DFT results

silver aluminium sulfide (space group R3m) by r2SCAN50 → theoretical bandgap energy 5.33 eV; vs measured: AgAlS2 (I-42d): band gap = 3.13 eV (single crystal, room-temperature gap)
C5N4 (space group R3c) by HSE06+D3(BJ) → theoretical bandgap energy 7.55 eV
silver tin bismuth telluride (AgSnBi₂Te₄) (space group P2/m), under 2 GPa by WC → theoretical bandgap energy 0.00 eV
ScTaFeGe2 (space group C2/m) by GAM → theoretical bandgap energy 0.00 eV